Simulation summary

crystal	symmetry	system	theory	remark	result	experiment
C10H8BrN3O2	P21/m	-1% biaxial strain in the (001) plane	GW (G0W0 from r2SCAN)	-	computed minimum direct energy gap 4.864 eV	-
PbCs₂Ge₂Te₄	#12	-	optB88-vdW	-	computed minimum direct energy gap 0.773 eV	-
Mg₃TeSe₂	#71	+2% biaxial strain in the (010) plane	WC	-	computed minimum direct energy gap 0.781 eV	-
C2H5NO2	P21	at 4 GPa	r2SCAN+rVV10	-	computed minimum direct energy gap 5.669 eV	-
HfSn₂F₈	#12	-	DSH	-	computed minimum direct energy gap 6.829 eV	-
AlNaAsH	#186	-	DD-RSH-CAM	-	computed minimum direct energy gap 3.606 eV	-
LiCN	#62	-	LAK	-	computed minimum direct energy gap 6.159 eV	-
Sn₅STe₄	#44	+3% biaxial strain in the (100) plane	DFT (PBEsol)	doubtful: the gap is so narrow that the bands may be crossed or inverted	computed minimum direct energy gap 0.343 eV	-
MgHgS2	Cm	-2% biaxial strain in the (001) plane	HSE06 hybrid DFT	-	computed minimum direct energy gap 2.080 eV; total energy per atom referenced to zero strain 4.277 meV per atom; average of the two in-plane principal stresses (tension taken as positive) -1.415 GPa	-
HgBe₂CdTe₄	#121	-	DD-RSH-CAM	-	computed minimum direct energy gap 2.006 eV	-
Ti₄Te₃SeH₄I₄	#160	on the lattice of Hf4Te3SeH4I4	HSE06 hybrid DFT	-	computed minimum direct energy gap 1.759 eV	-
RaMgAsH	P3m1	-	HSE06 hybrid DFT	-	computed minimum direct energy gap 2.861 eV; harmonic average of the effective mass of holes over crystal directions 0.789 mₑ	-
Hg₂Cd₃MgTe₆	#5	-	HSE06 hybrid DFT	-	computed minimum direct energy gap 1.237 eV	-
C₁₀H₁₀F₆ClN₂P	#12	+1.5% shear strain between [100] and [010]	HSE06+D3	doubtful: the differences between the cells may be largely numerical noise or rounding	computed minimum direct energy gap 5.472 eV	-
GaInO₃	#36	-1% biaxial strain in the (010) plane	rev-vdW-DF2	-	computed minimum direct energy gap 1.588 eV	unstrained GaInO3 (β-Ga2O3 type, C2/m): band gap 3.3 eV (approximate)
C₆H₁₆O₄P₂	#2	-	HSE06+D3(BJ)	-	computed minimum direct energy gap 5.465 eV	-
AlN	F-43m	-	LAK	-	computed minimum direct energy gap 5.271 eV	AlN (F-43m): smallest direct gap 5.93 eV (film, spectroscopic ellipsometry)
AgKC₂N₂	#166	-2% uniaxial strain along [1-100]	DFT (PBEsol)	-	computed minimum direct energy gap 3.382 eV	-
CdPbF₄	#123	at 20 GPa	rSCAN	-	computed minimum direct energy gap 4.370 eV	-
BiAs₃Te₆	#11	-	DFT-LDA	-	computed minimum direct energy gap 0.472 eV	-
PbGe4O9	C2	+3.6% uniaxial strain along [100]	GW (G0W0 from r2SCAN)	doubtful: the k-points may have missed a band edge, or a crossing of bands	computed minimum direct energy gap 5.601 eV	-
C6H12	P21/c	-	DD-RSH-CAM	-	computed minimum direct energy gap 10.81 eV	-
C₁₈H₁₀S₄	#2	at 4 GPa	DD-RSH-CAM	-	computed minimum direct energy gap 1.462 eV	-
AlNaSiSe₄	#82	-	HSE06 hybrid DFT	-	computed minimum direct energy gap 4.065 eV	-